DFT results

Formula  Space group  Case  Theory  Result  observed
Ba<sub>2</sub>PdNiSb<sub>2</sub>  P-6m2, hexagonal  under biaxial strain of +1.2% in the (0001) plane  PBEsol  magnetization M 0.06 Bohr magnetons per atom  -
C8H7NO2  P21  -  r2SCAN+D4  average volume per atom 9.5 Å^3/atom  volume 9.86 Å³/atom (110 K, diffraction)